DFT results

formula  symmetry  system  functional  calculated band gap [eV]  measured
HfZr2C3  P3m1  +0.8% biaxial strain in the (0001) plane  RS-DDH  0.74  -
bcc V  -  initial symmetry R-3m  HSE06  0.00  band gap 0 eV (a metal, no gap)
TiZr3SSe7  P3m1, #156  -  HSE06+D3  0.71  -
Nb4S3Se5  P3m1, #156  -1.2% axial strain in the [1-100] direction  v2-sregTM  0.00  -